Simulation summary

Ra2SrWO6 (C2/m) was studied in r2SCAN meta-GGA, where its density equals 8.300 g/cm³, its mean distance to the nearest neighbour equals 2.163 Å, its lattice constant a equals 10.63 Å, its lattice constant b equals 6.128 Å, its lattice constant c equals 6.174 Å and its β of the conventional cell equals 125.4 °.

Within r2SCAN meta-GGA, Zn6Ag2B (Fm-3m) is found to have a density of 7.853 g/cm³, a mean distance to the nearest neighbour of 2.289 Å, a lattice constant a of 8.059 Å and a mean distance from the Zn site to its first shell of neighbours of 2.128 Å.

lithium chloride (LiCl) (P63/mmc) was studied in r2SCAN meta-GGA, where its density equals 1.793 g/cm³, its mean distance to the nearest neighbour equals 2.403 Å, its lattice constant a equals 4.161 Å, its lattice constant c equals 5.235 Å and its mean distance from the Cl site to its 5 nearest neighbours equals 2.489 Å. Experiment gives LiCl (Fm-3m) a density of 2.05 g/cm³ (initial density of shock specimen).

LaYO3 (R-3) was studied in r2SCAN meta-GGA, where its density equals 5.709 g/cm³, its mean distance to the nearest neighbour equals 2.280 Å, its lattice constant a equals 5.987 Å, its lattice constant c equals 15.51 Å and its mean distance from the Y site to its 6 nearest neighbours equals 2.297 Å.

calcium oxide (CaO) (Cmcm) was studied in r2SCAN meta-GGA, where its density equals 3.123 g/cm³, its mean distance to the nearest neighbour equals 2.296 Å, its lattice constant a equals 3.539 Å, its lattice constant b equals 14.18 Å, its lattice constant c equals 4.755 Å and its shortest distance from Ca to another atom equals 2.266 Å. Measurements on CaO (Fm-3m) find a density of 3.4 g/cm³ (298 K).

magnesium hafnate (MgHfO3) (R3c) was studied in r2SCAN meta-GGA, where its density equals 7.333 g/cm³, its mean distance to the nearest neighbour equals 2.034 Å, its lattice constant a equals 5.262 Å, its lattice constant c equals 14.21 Å and its mean distance from the Hf site to its 3 nearest neighbours equals 2.030 Å.

Sn3PO4F3 (R3) was studied in GGA-PBEsol, where its density equals 4.473 g/cm³, its mean distance to the nearest neighbour equals 1.847 Å, its lattice constant c equals 4.623 Å and its mean distance from the Sn site to its 3 nearest neighbours equals 2.171 Å. Experimentally, Sn3PO4F3 (R3) has a = 11.854, c = 4.627 Å (single crystal, 295 K, single-crystal X-ray diffraction).

Within r2SCAN meta-GGA, zinc sulfide (ZnS) (R3m) is found to have a density of 4.133 g/cm³, a mean distance to the nearest neighbour of 2.334 Å, a lattice constant a of 3.808 Å, a lattice constant c of 37.40 Å and a mean distance from the S site to its 4 nearest neighbours of 2.334 Å. In experiments on it, a = 3.82, c = 37.44 Å (12R, hexagonal axes). In experiments on ZnS (phase not stated), the density is 4100 kg/m³ (Ag-activated scintillator).